Calculated properties

r2SCAN+D3(BJ)-ATM run on tetragonal V2KS2O in P4/mmm finished: mean atomic volume = 17.8 Å3/atom
OFR2 run on Ba2ZrPdO6 in Fm-3m finished: mean atomic volume = 13.5 Å3/atom
MACE-MPA-0 (machine-learned potential) run on CaPdRuGe2 in I-4m2 finished: mean atomic volume = 18.7 Å3/atom
MACE-MPA-0 (machine-learned potential) run on PbCdSSe in Cm finished: mean atomic volume = 27.5 Å3/atom
r²SCAN run on rhombohedral La2NiCdO6 (lanthanum nickel cadmium oxide) in R-3 finished: mean atomic volume = 12.7 Å3/atom
r²SCAN run on MgNiSn2O6 in R3, spins ferromagnetic finished: mean atomic volume = 11.2 Å3/atom
rev-vdW-DF2 run on trigonal PtSn3S3Se5 in P3m1 finished: mean atomic volume = 23.6 Å3/atom
r²SCAN run on monoclinic intermetallic Cu3In2 in C2/m finished: mean atomic volume = 16.1 Å3/atom
r2SCAN+rVV10 run on tetragonal intermetallic ZrPt6Cu in P4/mmm finished: mean atomic volume = 15.3 Å3/atom
r2SCAN+D3(BJ) run on monoclinic C10F8 in P2_1/c finished: mean atomic volume = 12.0 Å3/atom; vs measured: volume 11.76 Å³/atom (100 K, diffraction)
GGA-PBEsol run on Y2PdZn in P4/mmm finished: mean atomic volume = 21.3 Å3/atom
HSE06 run on trigonal intermetallic Ca2In6Cd in P-3m1 finished: mean atomic volume = 27.0 Å3/atom